With GW (G0W0@r²SCAN), we obtain for Ba₂AuO₂I (R3̄m) a theoretical E_g of 3.4 eV. Calculations on α-germanium selenide (Pnma) with LDA yield a theoretical E_g of 0.8 eV. In the lab, it shows a band gap of 1.16 eV (orthorhombic). Calculations on InGa₂AlSb₄ (P4̄2m) with LDA yield a theoretical E_g of 0.0 eV. With HSE06, we obtain for CaLaIrZn (Amm2) a theoretical E_g of 0.0 eV. Calculations on NaZnIrH₆ (F4̄3m) with PBEsol yield a theoretical E_g of 3.0 eV. Calculations on RuIrCu (P4/nmm) with LDA yield a theoretical E_g of 0.0 eV. With PBEsol+SOC, we obtain for NbCoNiAl (F-43m) (at 6 GPa) a theoretical E_g of 0.0 eV. With DD-RSH-CAM, we obtain for silver aluminum sulfide (P3m1) (under biaxial strain of +0.75% in the (112̄0) plane) a theoretical E_g of 3.0 eV. Experiment gives unstrained AgAlS2 (chalcopyrite, I-42d) a band gap of 3.13 eV. With DD-RSH-CAM, we obtain for K₂NaVO₈ (I4̄2m) a theoretical E_g of 6.1 eV. Calculations on diiron silicide (P3̄m1) (under biaxial strain of -0.5% in the (0001) plane) with WC yield a theoretical E_g of 0.0 eV. Calculations on Co₂NiMgN (P4/mmm) with r²SCAN+SOC yield a theoretical E_g of 0.0 eV. Calculations on NaSr4B3N6 (Im-3m) with DD-RSH-CAM yield a theoretical E_g of 3.9 eV. With N12, we obtain for CuPtSn₈ (C222) a theoretical E_g of 0.0 eV. With PBEsol, we obtain for Zr₃Ru₂NiGa₃ (P6̄2m) a theoretical E_g of 0.0 eV. Calculations on ZnCd₄SSe₄ (Imm2) with HSE06 yield a theoretical E_g of 1.7 eV. Calculations on CsRbH₂Po₂ (Amm2) with r²SCAN+SOC yield a theoretical E_g of 0.0 eV. Calculations on NaBiS2 (R-3m) (on the lattice of CuBiS2) with HISS yield a theoretical E_g of 1.4 eV. Experiment gives NaBiS2 (alloy, Fm-3m) a band gap of 1.4 eV (nanostructure, optical absorption). With HSE06, we obtain for β-W-type Nb₃In (under biaxial strain of -0.5% in the (110) plane) a theoretical E_g of 0.0 eV. Measurements on unstrained Nb3In (Pm-3n) find a band gap of 0 eV (a metal, no gap). Calculations on K₂CdSiS₄ (C2) with SG4 yield a theoretical E_g of 2.7 eV. With PBEsol, we obtain for Zr₃In₂Zn (P4/mmm) a theoretical E_g of 0.0 eV. With HSE06, we obtain for Pt₃Cd (P4/mmm) a theoretical E_g of 0.0 eV. Calculations on AlGa2NAs2 (Imm2) (+2.25% uniaxial strain along [100]) with M08-SO yield a theoretical E_g of 2.7 eV. With PBEsol, we obtain for anti-Ruddlesden-Popper Ca₄Sb₂O (I4/mmm) (cell parameters taken from Ca₄Bi₂O) a theoretical E_g of 0.9 eV. Calculations on TiVGe₂Si₂ (F222) with r²SCAN yield a theoretical E_g of 0.0 eV. Calculations on HfSnS₄ (P3m1) (under biaxial strain of -0.75% in the (0001) plane) with rev-vdW-DF2 yield a theoretical E_g of 1.1 eV. Calculations on Al₅N₃As₂ (R3m) with LDA yield a theoretical E_g of 0.0 eV. Calculations on Nb₅Co (P2/m) with HSE06 yield a theoretical E_g of 0.0 eV. Calculations on lithium aluminum disulfide (P4̄m2) with r²SCANh yield a theoretical E_g of 4.3 eV. With TM, we obtain for Mo6GeSi (Pm-3) a theoretical E_g of 0.0 eV. With HSE06, we obtain for ordered In₀.₅Al₀.₅Sb (R3m) (ε_[112̄0] = -0.8%, uniaxial) a theoretical E_g of 1.0 eV. Calculations on Pd2Ag2Al (I4/mmm) (+4.5% shear strain between [100] and [001]) with HSE06 yield a theoretical E_g of 0.0 eV. Calculations on Lu₆WS₁₂ (R3̄) with r²SCAN yield a theoretical E_g of 0.8 eV.